crystal; symmetry; system; functional; remark; result; lab value
ordered BeZnS₀.₅Te₁.₅; R3m; -; HSE06; -; calculated band gap 1.69 eV; -
MnFe₈Ni₃; Pmmm; at 7.5 GPa; SevenNet-l3i5 (machine-learned potential); -; volume 11.0 Å³/atom; -
C₁₄H₂₄Sn₂; C2/m; -; HSE06+D3; -; calculated band gap 5.71 eV; -
β-RbCuC₂; -; -; RPA@r²SCAN; -; formation energy 0.20 eV/atom; -
Ti₂Fe; I4/mmm; +1.5% biaxial strain in the (110) plane; PET-OMat-S (machine-learned potential); -; "energy relative to the unstrained cell 3.644 meV/atom; mean in-plane stress, positive in tension 2.647 GPa"; -
Bi₂TeSe₂; C2/m; -; HSE06+D3(BJ); -; calculated smallest direct gap 0.754 eV; Bi2TeSe2 (alloy, R-3m): band gap 0.25 eV (ARPES at 10-80 K)
aluminum orthovanadate; I4₁/amd; -; PET-MAD-S 1.6+D3(BJ) (machine-learned potential); without LO-TO splitting; highest zone-center phonon 992 cm-1; -
Sr₂In₂S₅; Ima2; -; GGA-PBEsol; -; volume 25.6 Å³/atom; -